* Mg3ZnO4 (R-3m), F substituting for O (next to 3 Mg and 3 Zn), 1 in 16: PBEsol lattice constant a 3.009 Å, lattice constant c 29.64 Å, mean distance from the doped site to its 6 nearest neighbours 2.239 Å, change in volume per atom 2.561 %
* hexagonal rubidium antimonide: PBEsol lattice constant a 6.286 Å, lattice constant c 11.12 Å, density 3.301 g/cm³, mean distance to the nearest neighbour 3.660 Å, shortest distance between two atoms 3.629 Å; vs experiment: a = 6.28 Å (Na3As type); Rb3Sb (cubic): density 3.64 g/cm³ (X-ray density)
* graphite (C) (P63/mmc), Si substituting for C (site 1 of 2), 1 in 36: rVV10 lattice constant a 2.495 Å, lattice constant c 6.781 Å, mean distance from the doped site to its 3 nearest neighbours 1.734 Å, change in volume per atom 2.666 %
* ordered PbS0.25Se0.75 (P4/mmm): PBEsol lattice constant a 4.278 Å, lattice constant c 12.09 Å
* Ti2ZrN3 (C2/m), point defect Hf(Zr), 1 in 5: PBE lattice constant a 5.365 Å, lattice constant b 9.288 Å, lattice constant c 3.093 Å, mean distance from the doped site to its 6 nearest neighbours 2.199 Å, change in volume per atom -0.271 %
* AlGa2PSb2 (P3m1), point defect Pb(Al), 1 in 4: PBEsol lattice constant a 4.224 Å, lattice constant c 10.37 Å, mean distance from the doped site to its 4 nearest neighbours 2.862 Å, change in volume per atom 2.916 %
* CuBr2 (copper(II) bromide) (C2/m), point defect Al(Cu), under -0.8% of biaxial strain in the (001) plane, 25% Al: PBE+D3(BJ) lattice constant a 7.109 Å, lattice constant b 3.452 Å, lattice constant c 7.159 Å, mean distance from the doped site to its 4 nearest neighbours 2.437 Å, change in volume per atom 2.460 %
* rhombohedral nickel carbide, point defect Pt(Ni), 1 in 24: PBEsol lattice constant a 4.568 Å, lattice constant c 12.87 Å, mean distance from the doped site to its 2 nearest neighbours 1.995 Å, change in volume per atom 1.885 %
* WGe (P213), point defect P(Ge), 6.25% P: r2SCAN lattice constant a 4.963 Å, mean distance from the doped site to its 13 nearest neighbours 2.825 Å, change in volume per atom -0.441 %
* FeBi2ScO6 (R3), point defect Al(Fe), 1 in 4: PBEsol (remark: not the ground state) lattice constant a 5.615 Å, lattice constant c 13.99 Å, mean distance from the doped site to its 6 nearest neighbours 1.956 Å, change in volume per atom -1.443 %
* beta-NaFeO2-type zinc germanium nitride: PBEsol lattice constant a 5.447 Å, lattice constant b 6.412 Å, lattice constant c 5.189 Å, density 6.085 g/cm³, mean distance to the nearest neighbour 1.899 Å, mean distance from Ge to its 4 nearest neighbours 1.865 Å; vs experiment: a = 5.45 Å (powder, neutron diffraction, on the paper's own axes)
* ordered SiAs0.5P0.5 (Cm): PBE+D3(BJ) lattice constant a 15.44 Å, lattice constant b 3.597 Å, lattice constant c 9.217 Å, density 3.257 g/cm³, mean distance to the nearest neighbour 2.305 Å, β of the conventional cell 104.5 °
* double perovskite TiLa2MgO6: PBEsol lattice constant a 5.532 Å, lattice constant b 5.582 Å, lattice constant c 9.580 Å, density 6.125 g/cm³, mean distance to the nearest neighbour 2.055 Å, β of the conventional cell 125.2 °; vs experiment: a = 5.564 Å (powder XRD, on the paper's own axes)
* Fe2RuScO6 (R3): PBE (remark: doubtful) lattice constant a 5.115 Å, lattice constant c 14.28 Å
* TiSiO4 (titanium orthosilicate) (Cmmm), point defect F(O) (next to 2 Si and 1 Ti), 25% F: PBE lattice constant a 6.190 Å, lattice constant b 6.698 Å, lattice constant c 2.842 Å, mean distance from the doped site to its 3 nearest neighbours 2.096 Å, change in volume per atom 5.413 %
* TaWMo2Se8 (P-6m2), Sb substituting for Mo, 25% Sb: PBE+D3(BJ) lattice constant a 3.347 Å, lattice constant c 25.60 Å, mean distance from the doped site to its 6 nearest neighbours 2.768 Å, change in volume per atom 2.873 %
* ordered Hf0.25Ti0.75N (Pmmm), point defect P(N) (site 2 of 3), 12.5% P: PBEsol lattice constant a 3.073 Å, lattice constant b 4.453 Å, lattice constant c 6.227 Å, mean distance from the doped site to its 6 nearest neighbours 2.370 Å, change in volume per atom 7.652 %
* cubic palladium diselenide, point defect S(Se), 1 in 16: r2SCAN lattice constant a 6.219 Å, mean distance from the doped site to its 4 nearest neighbours 2.492 Å, change in volume per atom -0.852 %
* HgZnTe2 (P3m1): PBE lattice constant a 4.524 Å, lattice constant c 22.27 Å
* InSb3Te6 (Cm): PBE+D3(BJ) lattice constant a 19.91 Å, lattice constant b 4.270 Å, lattice constant c 7.330 Å, density 6.700 g/cm³, mean distance to the nearest neighbour 2.991 Å, β of the conventional cell 97.67 °
* ordered GaSe0.5S0.5 (P3m1), point defect Br(S) (site 1 of 2), 1 in 8: PBE+D3(BJ) lattice constant a 3.720 Å, lattice constant c 15.63 Å, mean distance from the doped site to its 3 nearest neighbours 2.720 Å, change in volume per atom 1.330 %
* Sn6CuAu5 (R-3), point defect Zn(Au) (site 2 of 3), 20% Zn: PBE lattice constant a 7.659 Å, lattice constant c 16.24 Å, mean distance from the doped site to its 8 nearest neighbours 2.848 Å, change in volume per atom -0.922 %
* ordered Sn2Si0.5Ge0.5N4 (Pm): PBE lattice constant a 8.577 Å, lattice constant b 3.302 Å, lattice constant c 8.609 Å, β of the conventional cell 119.3 °
* GeBiSb3Te7 (P3m1), point defect Br(Te) (site 5 of 7), 3.57% Br: rev-vdW-DF2 lattice constant a 4.346 Å, lattice constant c 23.57 Å, mean distance from the doped site to its 6 nearest neighbours 3.159 Å, change in volume per atom 0.192 %
* GeSi2 (P-3m1), As substituting for Ge, 1 in 8: PBEsol lattice constant a 3.905 Å, lattice constant c 9.507 Å, mean distance from the doped site to its 4 nearest neighbours 2.459 Å, change in volume per atom -0.331 %
* Rh2O3(III)-type indium(III) oxide, point defect Zn(In) (site 1 of 2), 1 in 16: PBE lattice constant a 5.566 Å, lattice constant b 5.753 Å, lattice constant c 16.10 Å, mean distance from the doped site to its 6 nearest neighbours 2.147 Å, change in volume per atom -1.016 %
* LuYO3 (P3m1): PBEsol lattice constant a 3.583 Å, lattice constant c 5.716 Å, density 8.148 g/cm³, mean distance to the nearest neighbour 2.223 Å, shortest distance between two atoms 2.133 Å
* NbVO4 (Pmma): PBE lattice constant a 6.152 Å, lattice constant b 3.972 Å, lattice constant c 8.799 Å
* Ba2BiTaO6 (R-3): PBE lattice constant a 6.156 Å, lattice constant c 14.86 Å
* Cu3Pd (R-3m), under -1% of biaxial strain in the (111) plane: PBEsol lattice constant a 5.117 Å, lattice constant c 6.382 Å
* MoP (P3m1), C substituting for P, 1 in 18: r2SCAN lattice constant a 3.220 Å, lattice constant c 3.167 Å, mean distance from the doped site to its 6 nearest neighbours 2.349 Å, change in volume per atom -1.517 %
* ordered Sc0.5Al0.5N (P3m1): PBEsol lattice constant a 3.326 Å, lattice constant c 5.102 Å, density 3.396 g/cm³, mean distance to the nearest neighbour 1.939 Å, shortest distance between two atoms 1.884 Å